Crystal & Space group & Case & measured & Method & Remark & Result \\
\hline
CrFeCoPb & F-43m & - & - & SCAN & doubtful: the cells may be in different spin or electronic states, so their differences needn't come from the stated change & net magnetic moment μ 1.2 μB per atom \\
Ca2Ag3Sn & R-3m, #166 & - & - & DFT (PBEsol) & - & bulk modulus B 64 GPa \\
Ti3O & R-3c, #167 & - & - & r2SCAN meta-GGA & - & lowest zone-centre optic mode frequency (negative when imaginary) 160.8 1/cm \\
Sn3PbSi2 & Imm2 & - & - & r²SCAN+rVV10 & - & density of states within about 0.2 eV of the Fermi energy 0.042 states/eV per atom \\
ordered Cs0.5K0.5GeF3 & Pm, #6 & - & - & SevenNet-l3i5+D3(BJ) (machine-learned potential) & - & polycrystalline transverse sound velocity 1.442 km/s; elastic-constant Debye temperature TD 174.6 K \\
NbW3 & Immm, #71 & at p = 8 GPa & - & r2SCAN meta-GGA & - & lattice parameter along the a axis 3.165 Å; cell length b 4.481 Å; lattice parameter c 8.969 Å; theoretical density 16.83 g cm⁻³; average nearest-neighbour interatomic distance 2.731 Å \\
CaMgGa2Al & I-4m2, #119 & - & - & MACE-MPA-0 (machine-learned potential) & - & Voigt–Reuss–Hill shear modulus 28.92 GPa; Young's modulus (Voigt–Reuss–Hill average) 72.48 GPa; C11 79.99 GPa; C12 31.00 GPa; C13 31.80 GPa; C33 92.29 GPa \\
MgIrCu2 & P4/mmm, #123 & - & - & HSE06 hybrid DFT & doubtful: it includes the strain energy of another functional's geometry & enthalpy of formation -0.1 eV/atom \\
CdSiPAs & I212121, #24 & - & - & HSE06 hybrid DFT & - & calculated min. direct gap 1.855 eV \\
ordered AlSi0.25Ge0.75P & Cm, #8 & under biaxial strain of -2% in the (001) plane & - & r2SCAN meta-GGA & - & V/N 21 Å3/atom \\
Hf2Co & I4/mcm & - & - & r²SCAN-L & - & density of states within about 0.2 eV of the Fermi energy 1.039 states/eV per atom \\
B2Al2NP3 & C2 & - & - & HSE06 hybrid DFT & - & average first-shell bond length around the B site 1.594 Å \\
ordered In0.5Ga0.5P & P3m1, #156 & at p = 1 GPa & - & DFT (PBEsol) & - & V/N 22 Å3/atom \\
Na2ZnSnSe2S2 & C2, #5 & - & - & r2SCAN meta-GGA & - & V/N 27 Å3/atom \\
InAsO4 & Cmcm, #63 & - & InAsO4 (phase not stated): formation enthalpy = -233.8 kcal/mol (298 K) & DFT (PBEsol) & - & enthalpy of formation -1.5 eV/atom \\
SrSnO3 & R-3, #148 & - & SrSnO3 (Pnma): volume = 13.07 Å³/atom (diffraction) & MACE-MPA-0 (machine-learned potential) & - & V/N 15 Å3/atom \\